DFT-r2SCAN run on orthorhombic LaGaO₃ in Pnma, no. 62, +0.75% biaxial strain in the (001) plane finished: volume = 12 Å³/atom; vs expt.: unstrained LaGaO3 (Pnma): volume = 11.78 Å³/atom (diffraction)